First-principles data

1. orthorhombic GaAl3O6 (No. 33): r2SCAN meta-GGA (remark: without LO-TO splitting) highest-frequency Γ mode without LO–TO splitting 892 cm^-1
2. Ba2HgTeO6 (I4/m): r²SCAN+rVV10 ρ 7.74 g cm⁻³, E_hull (compound itself excluded from the hull) -18 meV atom⁻¹, crystal binding energy relative to isolated atoms 4.49 eV atom⁻¹
3. tetragonal BaCu2As2 (No. 139): DFT-LDA N(EF) 0.45 per eV per atom
4. orthorhombic BaMgSe2 (No. 36): r²SCAN+rVV10 formation energy per atom -1.92 eV atom⁻¹
5. cubic InPo (No. 225): isotropic Eliashberg theory in PBEsol isotropic Migdal–Eliashberg critical temperature 1.6 K
6. c-Na3PS4: HSE06 hybrid DFT calculated band gap 3.33 eV; vs lab value: Na3PS4 (P-421c): band gap = 4.05 eV (powder, UV-vis diffuse reflectance)
7. CsCl-type LaHg (No. 221): r²SCAN+rVV10 formation energy per atom -0.59 eV atom⁻¹
8. monoclinic Na2BrCl5 (No. 12): r2SCAN meta-GGA electronic dielectric permittivity εel (r2SCAN meta-GGA) 3.31
9. Cs2ZrI3Cl3 (R3m): r²SCAN+rVV10 magnetic moment 0.00 μ_B/atom
10. rhombohedral Pb5Po3Se2 (No. 166): r²SCAN+rVV10 magnetic moment 0.00 μ_B/atom
11. orthorhombic Li2CuAlAs2 (No. 72): r²SCAN+rVV10 (remark: without LO-TO splitting) highest-frequency Γ mode without LO–TO splitting 391 cm^-1
12. hexagonal CaMoN2 (No. 194): r2SCAN meta-GGA formation energy per atom -1.08 eV atom⁻¹
13. hexagonal Ta2VN3 (No. 189): r2SCAN meta-GGA magnetic moment 0.00 μ_B/atom
14. rhombohedral Ti3NH4 (No. 166): r2SCAN meta-GGA magnetic moment 0.00 μ_B/atom
15. orthorhombic LiMoF4 (No. 65): r²SCAN+U ρ 4.14 g cm⁻³
16. hexagonal Sr6CaH12Br2 (No. 174): r2SCAN meta-GGA ε∞ 3.82, lowest optical phonon frequency ω_opt(Γ) 56 cm^-1, ω_max(Γ) with LO–TO splitting 1086 cm^-1, mean wavenumber of the polar vibrational modes 104 cm^-1